Computed values

1. C11H14ClNO2 in P2_1, #4: r2SCAN+rVV10 field gradient Vzz (N) -7.15 ×10²¹ V/m², field gradient's asymmetry (N) 0.37, quadrupole coupling size (N) 3.53 MHz, highest NQR line (N) 2.98 MHz, field gradient Vzz (Cl) 34.7 ×10²¹ V/m², field gradient's asymmetry (Cl) 0.12
2. Ag2SnCl6 in R-3, #148: r2SCAN+rVV10 electron mass (in the ab plane) 0.73 m_e, electron mass (along c) 0.66 m_e
3. Ba2SI2 in R-3m, #166: r2SCAN+rVV10 volume 42.4 Å³ per atom
4. Ag2CuAuF6 in P-1: DFT-r2SCAN energy above hull 68 meV/atom, cohesive energy 3.15 eV/atom, density 7.21 g/cm³, formation energy with spin-orbit coupling -1.317 eV/atom
5. VPd14Zn in P4/mmm, #123: DFT-r2SCAN field gradient Vzz (V) -1.43 ×10²¹ V/m², field gradient's asymmetry (V) 0.00, quadrupole coupling size (V) 1.79 MHz, highest NQR line (V) 0.384 MHz, field gradient Vzz (Zn) -0.18 ×10²¹ V/m², field gradient's asymmetry (Zn) 0.00
6. CaRh2Ga5 in Immm, #71: DFT-r2SCAN interband ε2 (3 eV) 8.7, interband ε2 (5 eV) 8.0
7. SrSn2Br6·5H2O in C2/c, #15: r2SCAN+rVV10 formation energy -1.19 eV per atom
8. K8Bi2Te in Immm, #71: r2SCAN+SOC valence spin splitting 0.00 meV, valence spin splitting coefficient α 0.00 eV Å, conduction spin splitting 0.00 meV, conduction spin splitting coefficient α 0.00 eV Å
9. Ba3Hg2P4 in C2/m, #12: DFT-HSE06 calculated band gap 0.00 eV
10. CuMnPu2O8 in Cmmm: DFT-r2SCAN formation energy -2.28 eV per atom
11. Na3MnSc2S6 in C2/m, #12: DFT-r2SCAN magnetic moment 0.33 μB per atom
12. PtO2 in Cmce, #64: r2SCAN+SOC r2SCAN gap with the coupling 1.79 eV; vs observed: PtO2 (P-3m1): band gap 1.3 eV (film, optical)
13. EuHg2 in P6/mmm, #191: DFT-r2SCAN shear modulus 16.8 GPa, Young's modulus 44.5 GPa, Poisson ratio 0.32, density 11.5 g/cm³, hydrostatic bulk modulus 36.6 GPa, universal anisotropy index 1.3
14. RbCuMnSe2 in I-4m2, #119: DFT-r2SCAN energy above hull 0.0 meV/atom, cohesive energy 3.55 eV/atom, density 5.00 g/cm³
15. CeMnAsO in P4/nmm, #129: DFT-r2SCAN mean Bader charge (Ce) 2.00 e, mean Bader charge (Mn) 0.74 e, mean Bader charge (As) -1.42 e, mean Bader charge (O) -1.33 e
16. Sc6AsP2S3 in C2/m, #12: DFT-r2SCAN nearest neighbours (Sc–P) 2.60 Å, nearest neighbours (Sc–S) 2.64 Å, nearest neighbours (Sc–As) 2.66 Å